DFT results

HSE06 predicts that ordered Mg0.5Zn0.5VO3 (No. 38) (magnetic configuration: parallel) has a calculated band gap of 4.0 eV.
rVV10 predicts that C18H4I4N4S4 (No. 2) (at 2 gigapascals) (remark: doubtful: the cell isn't fully relaxed) has a calculated band gap of 1.2 eV.
HSE06+D3(BJ) gives yttrium indium selenide (YInSe3) (No. 160) a calculated band gap of 1.5 eV.
HSE06 gives half-Heusler URhSb a calculated band gap of 0.0 eV.
As measured, Al0.5In0.5P (alloy, F-43m) has a smallest direct gap of 2.69 eV (film, 5 K). HSE06@PBE gives InAlP2 (P-4m2) (+2% uniaxial strain along [001]) a calculated band gap of 2.2 eV.
LMBJ predicts that ordered YSc0.5Al0.5N2 (No. 65) has a calculated band gap of 1.3 eV.
HSE03 gives sodium silver gold telluride (Na2AgAuTe2) (No. 187) a calculated band gap of 0.0 eV.
Experimentally, CaMoO4 (tetragonal scheelite, I41/a) has a band gap of 3.79 eV (powder, UV-vis diffuse reflectance). vdW-DF2 predicts that CaMoO4 (P4/nbm) has a calculated band gap of 2.8 eV.
HISS predicts that zirconium nitride (Zr2N) (No. 141) has a calculated band gap of 0.0 eV.
GW (G0W0@PBE) predicts that calcium carbide (CaC2) (No. 139) (under biaxial strain of -3.6% in the (110) plane) has a calculated band gap of 2.7 eV.
GGA-PBEsol predicts that ordered In0.875Al0.125N (No. 8) (at 8 gigapascals) has a calculated band gap of 0.1 eV.
GGA-PBEsol gives manganese cobalt iridium silicide (Mn3Co2IrSi6) (No. 12) a calculated band gap of 0.0 eV.